- Ra₂YPaO₆ (I4/m, #87): TASK TASK-calculated energy separation between the lowest direct gap and the fundamental gap 0.02 eV
- thiospinel copper thiochromite: PBE maximum atomic magnetic moment μ_max 2.51 Bohr magnetons, saturation magnetisation μ_0M_s 0.49 T, magnitude of the spin polarisation of the Fermi-level density of states 79 %, ferromagnetic stabilization energy relative to the lowest competing magnetic order 52 meV per magnetic atom [expt.: saturation moment per atom = 0.71 μB (spinel)]
- Sr₂CaAsN (Imma, #74): r²SCAN+rVV10 atomic volume 24 Å³/atom
- tetragonal chromium monoboride: PBE shear elastic modulus 230.3 GPa, Young's modulus 551 GPa
- CsKNiAs2 (Cmcm): HSE06 computed band gap Eg 1.4 eV
- CaVO₃ (Pnma, #62): r2SCAN density ρ 3.35 g/cm^3, formation energy with respect to competing phases -17 meV per atom, cohesion energy 6.07 eV per atom [expt.: CaVO3 (perovskite type, Pnma): density = 4.291 g/cm³ (X-ray cell volume)]
- orthorhombic CsAgCl₂: r2SCAN E_f -1.5 eV per atom
- La₃Pt₄In₄ (Immm, #71): PBE shear elastic modulus 20 GPa, Young's modulus 55 GPa
- KCo₄O₈ (R3m, #160): r2SCAN density ρ 3.85 g/cm^3, formation energy with respect to competing phases 62 meV per atom, cohesion energy 4.57 eV per atom, total DOS at the Fermi energy 0.32 per eV per atom
- sodium hexafluoroindate (Fm3̄m, #225): HSE06 atomic volume 15 Å³/atom
- cobalt(III) oxyhydroxide (P6₃mc, #186): r²SCAN+rVV10 magnetization M 0.0 μ_B/atom
- Tl₂GeS₃ (P1̄, #2): r2SCAN density ρ 5.73 g/cm^3, cohesion energy 3.30 eV per atom [expt.: density = 5.66 g/cm³ (triclinic, directly measured density)]
- Cs₄CoO₂Te (Immm, #71): r²SCAN+rVV10 maximum atomic magnetic moment μ_max 1.99 Bohr magnetons, saturation magnetisation μ_0M_s 0.00 T, ferromagnetic stabilization energy relative to the lowest competing magnetic order -157 meV per magnetic atom
- Sb2O3 (Pccn), no spin: r²SCAN+rVV10 bulk modulus K 33 GPa [expt.: Sb2O3 (Pccn): bulk modulus = 27 GPa (powder, high-pressure X-ray diffraction)]
- CaTi₂O₅ (Cmcm, #63): HSE06 computed band gap Eg 4.4 eV
- ScP2 (P21/c), compare: mixture: PBEsol against the same mixture PBEsol energy relative to the mixture of competing phases 5 meV per atom
- MnSbO₄ (Cmmm, #65): r²SCAN+rVV10 density ρ 5.95 g/cm^3, formation energy with respect to competing phases -14 meV per atom, cohesion energy 4.79 eV per atom
- NiCoF₆ (R3̄, #148): r²SCAN+U magnetization M 0.9 μ_B/atom
- La₆N₅F₃ (R3̄m, #166): r2SCAN density ρ 6.31 g/cm^3, cohesion energy 5.86 eV per atom
- FeGaAl₁₁ (Cm, #8): PBE atomic volume 16 Å³/atom
- Cs10Fe2O3Te5 (P-3m1): r²SCAN+rVV10 atomic volume 44 Å³/atom
- TbMg7 (Im-3m): PBE bulk modulus K 37 GPa
- Mn₆Fe₃Ga (I4₁md, #109): r2SCAN atomic volume 13 Å³/atom
- lithium iron arsenide (P6̄2m, #189): r2SCAN formation energy with respect to competing phases 90 meV per atom, total DOS at the Fermi energy 0.32 per eV per atom
- TlCdI₂Cl (Pmc2₁, #26): HSE06 computed band gap Eg 2.1 eV
- TlBiTeI2 (P21/m): rev-vdW-DF2 computed band gap Eg 0.8 eV
- MgZrPt2Sb2 (P-4m2): optB86b-vdW density ρ 9.66 g/cm^3, formation energy with respect to competing phases -67 meV per atom
- manganese(II) chromate (I4̄, #82): r²SCAN+U atomic volume 22 Å³/atom [expt.: MnCrO4 (Cmcm): volume = 12.84 Å³/atom (298 K, diffraction)]
- RbLaHf₂O₆ (Pmc2₁, #26): r2SCAN density ρ 8.06 g/cm^3, formation energy with respect to competing phases -30 meV per atom, cohesion energy 6.98 eV per atom
- VMn₂Zn (Fm3̄m, #225): PBEsol E_f 0.0 eV per atom
- RaBa₂Sb₂ (Pnma, #62): r²SCAN+rVV10 density ρ 5.54 g/cm^3, formation energy with respect to competing phases 0 meV per atom, cohesion energy 3.59 eV per atom
- NaTaF6 (Fm-3m): r2SCAN E_f -3.5 eV per atom